r2SCAN run on CdAlSbSe (R3m, #160) finished: volume = 29.0 Å³/atom
r²SCAN+rVV10 run on BaPd2S4 (P2_1/m, #11) finished: volume = 22.0 Å³/atom
HSE06 run on Li2MgCdP2 (P-4m2) finished: volume = 18.3 Å³/atom
r²SCAN+rVV10 run on potassium orthovanadate (I-42m, #121) finished: volume = 18.1 Å³/atom; vs lab value: volume = 17.82 Å³/atom (diffraction)
r2SCAN run on Tl2Cu2SnTe4 (Fmm2, #42) finished: volume = 29.2 Å³/atom
r2SCAN run on RbCaZrF7 (Cmcm) finished: volume = 16.4 Å³/atom
r²SCAN+rVV10 run on GdSbTe3 (Pnma, #62) finished: volume = 32.3 Å³/atom
r2SCAN run on SmZnAsO (P4/nmm, #129) finished: volume = 17.9 Å³/atom
r2SCAN run on Ni4Cu3Si (I4/mmm, #139) finished: volume = 10.8 Å³/atom
r2SCAN run on K2Pb2O3 (I2_13, #199) finished: volume = 21.6 Å³/atom; vs lab value: volume = 21.31 Å³/atom (diffraction)
r²SCAN+rVV10 run on Zr6BI12 (R-3) finished: volume = 32.6 Å³/atom; vs lab value: volume = 32.05 Å³/atom (diffraction)
PBEsol run on La4ZrN5 (I4, #79) finished: volume = 16.7 Å³/atom
r²SCAN+rVV10 run on Mg2Ga2Se2S3 (P-3m1, #164) finished: volume = 21.3 Å³/atom
r2SCAN run on ZnAl3 (Pm-3m) finished: volume = 15.7 Å³/atom
r²SCAN+rVV10 run on bismuth titanium niobate (P2_1, #4) finished: volume = 13.0 Å³/atom
HSE06+D3 run on CdGa4Sb4Se (R3m, #160) finished: volume = 27.7 Å³/atom
r²SCAN+rVV10 run on MnSb2Se4 (C2/m) finished: volume = 26.1 Å³/atom
r2SCAN run on Ta9O21(PO4) (I-4, #82) finished: volume = 13.3 Å³/atom
r2SCAN run on ordered ScSe0.75S0.25 (Cmmm, #65) finished: volume = 19.7 Å³/atom
HSEsol run on Ca5Se4S (I-4m2) finished: volume = 29.3 Å³/atom
r²SCANh run on BaY2(TeO3)4 (P-1, #2) finished: volume = 18.6 Å³/atom
r²SCAN+rVV10 run on Hg2Sb2O7 (Fd-3m) finished: volume = 12.7 Å³/atom
r2SCAN run on AgHgS (C2/m, #12) finished: volume = 24.2 Å³/atom
r2SCAN run on ThRu2P2 (Pnma) finished: volume = 16.4 Å³/atom
r2SCAN run on Bi2MnScO6 (C2/c, #15) finished: volume = 13.0 Å³/atom
r2SCAN run on Ruddlesden-Popper Sr3Fe2O6 (I4/mmm) finished: volume = 13.7 Å³/atom
r2SCAN run on LiRuO3 (R3c) finished: volume = 9.6 Å³/atom
r2SCAN run on Mg2VRh5B2 (P4/mbm, #127) finished: volume = 12.7 Å³/atom
r²SCAN+U run on La2CoGaO6 (R-3, #148) finished: volume = 11.4 Å³/atom
r²SCAN+U run on Cu2Zn3(PO4)4 (P1) finished: volume = 11.4 Å³/atom
PBEsol run on TaVC2 (R-3m) finished: volume = 9.9 Å³/atom
r2SCAN run on TiWTc (Cmcm, #63) finished: volume = 15.2 Å³/atom